Simulation summary

## cubic SbK3 [Fm-3m]
PBE results
calculated smallest direct gap: 0.663 eV
measured: band gap 1.4 eV (cubic, p-type)

## TaNb3As2P2 [Cm], (010) in-plane biaxial strain of +2.25%
PBEsol results
longest distance from Nb to its first shell of neighbours: 2.617 Å
strain normal to the (010) plane: -1.938 %

## InSn [P63/mmc]
MACE-MPA-0 (machine-learned potential) results
remark: without LO-TO splitting
highest zone-center phonon: 116 cm-1

## Sr3Co2S5Cl2 [I4/mmm]
revTPSS results
remark: doubtful
density of states within about 0.4 eV of the Fermi level: 0.528 states/eV per atom

## Nb2MoS6, sheet
PBEsol results
mean distance to the nearest neighbour: 2.425 Å
height between the outermost atoms: 3.147 Å
lattice constant a: 3.247 Å
lattice constant b: 16.89 Å
mean distance from the Nb site to its 6 nearest neighbours: 2.449 Å

## cubic CaTiO3 [Pm-3m]
PBE results
electron effective mass: 0.54 m_e

## PtIn2 [Fm-3m]
PW91 results
volume: 22.7 Å³/atom
measured: volume 21.48 Å³/atom (diffraction)

## barium antimonate [P-31m], (0001) in-plane biaxial strain of +2.4%
PBE0 results
calculated smallest direct gap: 4.771 eV

## KSc3VP4 [P-43m], -1.2% biaxial strain in the (001) plane
LDA results
density of states within about 0.2 eV of the Fermi level: 1.115 states/eV per atom
energy relative to the unstrained cell: 1.351 meV/atom
mean in-plane stress, positive in tension: -0.706 GPa

## PbGeSi4N8 [F-43m]
B3LYP results
calculated smallest direct gap: 3.726 eV

## Ta2VSi6 [C222], (001) in-plane biaxial strain of +1.5%
PBE results
volume: 14.5 Å³/atom

## titania [Pnma], sheared by +2.25% between the [100] and [010] axes
r2SCAN results
hole mass (harmonic mean over directions): 2.881 m_e
energy relative to the unstrained cell: 0.743 meV/atom
shear stress: 0.554 GPa
measured: unstrained TiO2 (anatase, I41/amd): hole mass 0.8 m_e

## Ge4SSe3 [Pm], -1% uniaxial deformation along [001]
LDA results
energy relative to the unstrained cell: 0.455 meV/atom
uniaxial stress, positive in tension: -0.695 GPa

## HfSTe, two-dimensional crystal, biaxial strain ε∥ = +1%
HSE06 results
remark: doubtful
ionization potential: 4.83 eV

## AlB5As6 [Amm2]
PET-MAD-S 1.6 (machine-learned potential) results
remark: doubtful: it includes the strain energy of another functional's geometry
formation energy: 0.32 eV/atom

## GaP [P-6m2], at 1.5 GPa
GFN1-xTB (tight binding) results
enthalpy relative to the P63/mmc structure: -9.190 meV/atom

## BiSbSe2Te, two-dimensional crystal
PBE+D3(BJ) results
electron affinity: 4.65 eV

## PbCdBr4 [P2/m]
LDA results
electron effective mass: 0.64 m_e

## Ta2ZnSn [Pmmm], (001) in-plane biaxial strain of +1.6%
PBE results
density of states within about 0.2 eV of the Fermi level: 0.550 states/eV per atom
energy relative to the unstrained cell: 8.586 meV/atom
mean in-plane stress, positive in tension: 4.706 GPa

## Co2Ni2GeSi3 [Pm], -4.5% biaxial strain in the (100) plane
rSCAN results
density of states within about 0.2 eV of the Fermi level: 0.372 states/eV per atom

## hexagonal diamond Si [P63/mmc]
PBEsol results
volume: 20.1 Å³/atom
measured: Si (Fd-3m): volume 20.02 Å³/atom (298 K, diffraction)

## Cd3ZnSe4 [P3m1]
Stillinger-Weber (force field) results
volume: 26.3 Å³/atom

## Cu11Ni [P-6m2]
PBEsol results
formation energy: 0.02 eV/atom

## VNb2CN2 [P-3m1]
LDA (VWN) results
density of states within about 0.2 eV of the Fermi level: 0.620 states/eV per atom
largest spin moment on one atom: 0.000 μB

## rock-salt lithium chloride [Fm-3m], +0.8% uniaxial deformation along [001]
LDA (VWN) results
calculated band gap: 6.19 eV
measured: unstrained LiCl (Fm-3m): band gap 9.4 eV

## Sc2Ti2S7 [C2/m]
MACE-MPA-0 (machine-learned potential) results
formation energy: -1.41 eV/atom

## ZrO2 [Fm-3m], on the lattice of CeO2
PBEsol results
electron effective mass: 0.98 m_e

## Cu3Ni3P4Cl4 [Imm2]
r²SCAN+rVV10 results
density of states within about 0.4 eV of the Fermi level: 0.554 states/eV per atom

## GaAlO3 [Pnma]
PBEsol results
energy relative to the R3 structure: 76.81 meV/atom

## TiNi3 [Pm-3m], in the TiPt3 lattice
PET-OMat-S (machine-learned potential) results
longitudinal speed of sound in a polycrystal: 3.903 km/s
transverse speed of sound in a polycrystal: 2.499 km/s
elastic Debye temperature: 328.9 K

## CrTeO6 [P4mm], under 5 GPa pressure
PBEsol results
lattice constant a: 5.120 Å
lattice constant c: 3.809 Å
density: 4.582 g/cm³
mean distance to the nearest neighbour: 1.752 Å
shortest distance from Cr to its first shell of neighbours: 1.564 Å
longest distance from Cr to its first shell of neighbours: 1.564 Å

## Tl2SnPbI6 [P4/m]
PBE results
electron effective mass: 0.16 m_e